TiRuV$_{4}$W$_{2}$O$_{20}$ (No. 6), +2.4% uniaxial deformation along [001], cell otherwise fixed by DFT (PBE) → energy relative to the unstrained cell 3.392 meV/atom, uniaxial stress, positive in tension 2.874 GPa
zirconium aluminum carbide (Zr$_{2}$Al$_{3}$C$_{4}$) (No. 194) by DFT (r2SCAN) → lattice constant a 3.348 Å, lattice constant c 22.21 Å, density 4.796 g/cm³, mean distance to the nearest neighbour 2.108 Å; vs experiment: Zr2Al3C4 (P63/mmc): a = 3.34 Å (film, in-plane X-ray diffraction); Zr2Al3C4 (P63mc): density = 4.73 g/cm³ (ceramic)